Calculated properties

CsCl-type TiRu | CHGNet 0.3.0 (machine-learned potential) | volume 14.7 Å³/atom [experiment: volume 14.42 Å³/atom (diffraction)]
Rh5Ni3 [Cmm2, No. 35] | DFT-PBE | volume 13.0 Å³/atom
Mg3Pb [P63/mmc, No. 194] | DFT-PBEsol | volume 23.3 Å³/atom
Zr6GaSn [P-6m2, No. 187], -1% isotropic strain within the (0001) plane | DFT-PBE | volume 21.2 Å³/atom